DFT results

Formula & Symmetry & System & Functional & Remark & Calculated E_g^dir [eV] & experiment \\
\hline
CdZnW2O8 & P2, No. 3 & -1.5% isotropic strain within the (010) plane & HSE06@PBE & - & 4.776 & - \\
MgZn3S4 & Pmm2, No. 25 & - & HSE06@PBE & - & 3.387 & Zn0.75Mg0.25S (alloy, P63mc): band gap 3.95 eV (film, 300 K, optical transmission) \\
In3P2As & I-4m2, No. 119 & - & GW (G0W0@PBE) & - & 0.950 & - \\
Rb3Cl2Br & P-6m2, No. 187 & ε_[0001] = -2.4%, uniaxial & GGA-PBE & - & 4.323 & - \\
ScGe2SbTe5 & P3m1 & - & GGA-PBEsol & - & 0.431 & - \\
Ga2PAs & P3m1, No. 156 & - & LDA & - & 0.837 & GaP0.5As0.5 (alloy, F-43m): smallest direct gap 2.04 eV (polycrystal, 1e+17 carriers per cm³, 300 K, electroreflectance) \\
Bi3SbTe6 & Pm, No. 6 & +4.5% (001) biaxial strain, out-of-plane dimension fixed & PBE+D3(BJ) & doubtful: the gap is so narrow that the bands may be crossed or inverted & 0.105 & - \\
Cu2InGaO4 & P-3m1, No. 164 & -1.2% isotropic strain within the (0001) plane & r²SCAN & - & 1.318 & - \\
sulvanite-type Cu3TaSe4 & P-43m & +1.6% uniaxial strain along [111] & PBE0 & - & 3.733 & - \\
GaAlN2 & P3m1, No. 156 & - & PW91 & - & 2.881 & - \\
NaH & Fm-3m, No. 225 & ε_[001] = -1.2%, uniaxial & HSE06@PBE & - & 5.833 & - \\
In2GaAlS6 & P-6m2, No. 187 & - & HSE06@PBE & - & 1.033 & - \\
CaAl2S4 & - & nanosheet & HSE06@PBE & - & 2.861 & - \\
BSb & F-43m, No. 216 & - & HSE & - & 3.676 & - \\
Ga4Te2SeS & - & nanosheet & PBE0@PBE & - & 2.426 & - \\
α-CdSO4 & - & +3% (001) biaxial strain, out-of-plane dimension fixed & GGA-PBE & - & 2.837 & - \\
HfZrSi2O8 & I-4m2 & -1.5% biaxial strain in the (001) plane & HSE06@PBE & - & 7.552 & - \\
ZnSnO3 & R-3, No. 148 & constrained to the ZnGeO3 lattice & HSE06@PBE & - & 4.224 & unstrained ZnSnO3 (R-3): band gap 3.7 eV (powder, optical absorption) \\
InAl3Sb4 & Pmm2, No. 25 & -0.75% isotropic strain within the (100) plane & HSE06@PBE & - & 1.439 & - \\
Al2PAs & F-43m, No. 216 & - & r²SCAN & - & 1.767 & - \\
W3MoSe6Te2 & P3m1, No. 156 & +1.5% isotropic strain within the (0001) plane & HSE06@PBE & - & 1.580 & - \\
Zn6CN2Te & Pmn2_1, No. 31 & - & GGA-PBE & - & 0.630 & - \\
MgH2MoO5 & P-1 & +2% uniaxial strain along [001], other dimensions held & PBE0@PBE & - & 6.667 & - \\
kieserite (MgH2SO5) & - & - & HSE03 & - & 7.359 & - \\
BN & - & nanosheet & HSE06@PBE & - & 6.173 & - \\
Y3AlN4 & P3m1, No. 156 & - & GW (G0W0@PBE) & - & 2.930 & - \\
pyrite FeS2 & Pa-3 & - & r²SCAN & - & 0.686 & - \\
zinc-blende SiGe & - & - & HSE06@PBE & - & 2.016 & - \\
Bi2O2Se & I4/mmm, No. 139 & ε_[001] = -2.4%, uniaxial & PBEsol+D3(BJ) & - & 1.457 & - \\
Al2PSb & R3m, No. 160 & at p = 2 GPa & HSE & - & 1.192 & - \\
Al2Ga2PSb3 & Amm2 & at 1 GPa & HSE06@PBE & - & 0.841 & - \\
SnPbSSe & - & nanosheet & GGA-PBE & - & 0.953 & - \\